First-principles data

compound	symmetry	system	experiment	method	remark	result
Hf2PSe	R3m	arsenic-on-phosphorus substitution, dopant: As, 14.3%	-	HSE	-	N(E) within ~0.4 eV of EF 0.467 states/eV per atom
intermetallic LaNiZn	P-62m	-	-	MS-B86bl	-	N(E) within ~0.4 eV of EF 0.657 states/eV per atom
MgHgZnS3 (magnesium mercury zinc sulfide)	Imm2	-	-	GGA-PBEsol	-	formation energy -0.81 eV per atom
Pd3Sb2 (palladium antimonide)	Ibam	(010) facet, 21.7 Å thick film	-	HSEsol	-	vacuum work function 4.64 eV
Sc3NiZn2	Cmmm	(010) surface, 6.9 Å film	-	MS-PBEl	-	vacuum work function 3.86 eV
Ti4CoAg	P4/mmm	(101) surface, 11.3 Å film	-	r²SCAN	-	γ_surf 2.25 J m-2
Mo4S7Te	Cm	neutral Te-on-S antisite (site 5 of 7), 24-atom cell, from the pure elements	-	HSE06+D3(BJ)	doubtful: it includes the strain energy of another functional's geometry	formation energy E_f 0.88 eV
YFeF6	C2/m	-	-	rVV10	-	largest on-site spin moment 4.042 μB
B2PSb	R3m	(11-20) surface, 6.9 Å film	-	HLE16	-	CBM depth below vacuum 5.38 eV
intermetallic SrRh2Ga2	Cmme	aluminum-on-gallium substitution (4-fold site), 1 in every 12 substituted	-	r2SCAN+D3(BJ)-ATM	-	N(E) within ~0.4 eV of EF 0.384 states/eV per atom
AgHg2AlS4	I-42m	(100) surface, 5.8 Å film	-	HISS	doubtful: it includes the strain energy of another functional's geometry	γ_surf 0.42 J m-2
HfZr2C3 (hafnium zirconium carbide)	P-3m1	(10-10) facet, 14.2 Å thick film	-	HSE	doubtful: it includes the strain energy of another functional's geometry	γ_surf 4.08 J m-2
CoPdCuSn	P3m1	-	-	r²SCAN	-	cell parameter a 3.906 Å; cell parameter along the c axis 4.887 Å; crystal density 8.939 g/cc; mean distance to the closest neighbouring atom 2.447 Å; shortest interatomic distance d_min 2.390 Å
Sc4Co2Au	-	(0001) film, about 14 Å thick (on the ordered crystal's own axes), with Zr for the outermost Sc	-	HSE	-	N(E) within ~0.2 eV of EF 0.356 states/eV per atom
intermetallic Au3Ag2Bi3	P63/mcm	zinc-on-silver substitution, 1 in every 8 substituted	-	r²SCAN	-	substitution energy E_sub 0.05 eV
Sr2CaGa2Ge2 (strontium calcium gallium germanide)	Immm	(010) facet, 11.6 Å thick film	-	r2SCAN+SOC	-	N(E) within ~0.2 eV of EF 0.329 states/eV per atom
InAl5As6 (indium aluminum arsenide)	Pm	-	-	GGA-PBEsol	-	formation energy -0.39 eV per atom
Cs2RbAsF6	Fm-3m	-	-	HSE	-	volume per atom 21.5 Å^3/atom
LiSc2NbO6 (lithium scandium niobium oxide)	R3	titanium-on-niobium substitution, 1 in every 4 substituted	-	BEEF-vdW	doubtful: differences from other cells or methods may come from unequal k-meshes, smearings or other settings	largest on-site spin moment 0.229 μB
NaAgBi2W4O16	Cm	-	-	HSE	-	crystal density 7.810 g/cc; mean distance to the closest neighbouring atom 1.912 Å; cell parameter a 10.26 Å; unit cell dimension b 11.16 Å; cell parameter along the c axis 7.277 Å; lattice angle β of the conventional cell 128.1 °
intermetallic NbRu2RhAl2	P4mm	(110) facet, 6.5 Å thick film	-	GAM	-	vacuum work function 4.47 eV
ordered W0.5Mo0.5Te2	Cmm2	freestanding sheet, 1-layer slab	-	r2SCAN+rVV10	-	cleavage energy 0.32 J m-2
intermetallic Pd2Ni3	Pm	-	-	MACE-MPA-0 (machine-learned potential)	-	formation energy 0.04 eV per atom
intermetallic FePdNi4	C2/m	(110) facet, 6.4 Å thick film	-	HSE	doubtful: it includes the strain energy of another functional's geometry	γ_surf 1.79 J m-2
Hf2Ta2TeSe	Imma	-	-	r2SCAN-L	doubtful: it includes the strain energy of another functional's geometry	excess enthalpy over a mechanical mixture of P4/nmm HfTaSe and P4/nmm HfTaTe -4.562 meV atom⁻¹
Fe	-	(0001) film, about 8 Å thick, with In for the outermost Fe	-	DFT-LDA	-	vacuum work function 3.13 eV
Cd2SnO4	Pbam	(110) surface, 9.7 Å film	-	r2SCAN+rVV10	-	CBM depth below vacuum 4.91 eV
intermetallic TiCu2Al	P2/m	neutral aluminum-on-titanium antisite defect, 36-atom supercell, elemental reference states	-	r²SCAN	-	formation energy E_f -0.72 eV
ZrNiSi2 (zirconium nickel silicide)	Cmcm	-	-	r²SCAN	-	N(E) within ~0.2 eV of EF 0.200 states/eV per atom
CuC4N2H4Cl2	C2/m	sheet, 1 layer	-	r2SCAN+D3(BJ)	-	net magnetic moment μ 0.08 μB per atom
In3PSb2	Cm	-	-	MACE-MPA-0 (machine-learned potential)	-	G_VRH 17.88 GPa; VRH-averaged elastic modulus E 47.35 GPa; νH 0.324; empirically predicted hardness HV 2.700 GPa; polycrystalline longitudinal sound velocity 3.620 km s⁻¹; transverse sound velocity vt of the polycrystalline aggregate 1.846 km s⁻¹
ordered Cd0.25Zn0.75S	P-4m2	-	Cd0.25Zn0.75S (alloy, P63mc): band gap 3.2 eV (film, optical absorption)	DD-RSH-CAM	-	calculated largest gap near EF 3.474 eV; calculated E_gap (HOMO-LUMO) 3.474 eV